Computed values

We ran DFT-r2SCAN on Cu₃PdRuCo₂ (Fmm2) and found that its volume per atom is 12.3 Å^3/atom.

When PbAgSm (P6₃mc) is calculated with PET-OMat-S (machine-learned potential), the volume per atom is 26.2 Å^3/atom.

We ran rVV10 on TcAg₂Br₆ (R3̄) and found that its volume per atom is 26.8 Å^3/atom.

We ran DFT-PBEsol on Zr3CuP (Cmcm) and found that its volume per atom is 19.0 Å^3/atom.

We ran DFT-r2SCAN on Ru₄Os₅As₆ (R3) and found that its volume per atom is 15.4 Å^3/atom.

We ran Stillinger-Weber (force field) on Cd₄ZnS₂Te₃ (Cm) and found that its volume per atom is 28.8 Å^3/atom.

We ran PET-MAD-S 1.6 (machine-learned potential) on L12 Ir₃Ta and found that its volume per atom is 14.9 Å^3/atom. Experiment gives it a volume of 14.67 Å³/atom (diffraction).

When HgAg₂GeTe₂Se₂ (P1) is calculated with PET-OMat-S+D3(BJ) (machine-learned potential), the volume per atom is 28.5 Å^3/atom.

When Mo₁₀NbTi₃Ta₂ (Amm2) is calculated with DFT-HSE06, the volume per atom is 15.8 Å^3/atom.

When Al₄CuAg₂ (Imm2) is calculated with r2SCAN+D3(BJ)-ATM, the volume per atom is 15.3 Å^3/atom.

When Ga₂In₂BAs₅ (I4̄m2) is calculated with PET-MAD-S 1.6+D3(BJ) (machine-learned potential), the volume per atom is 22.5 Å^3/atom.

We ran DFT-r2SCAN on Cs₄TeSSe₄ (Cm) and found that its volume per atom is 39.7 Å^3/atom.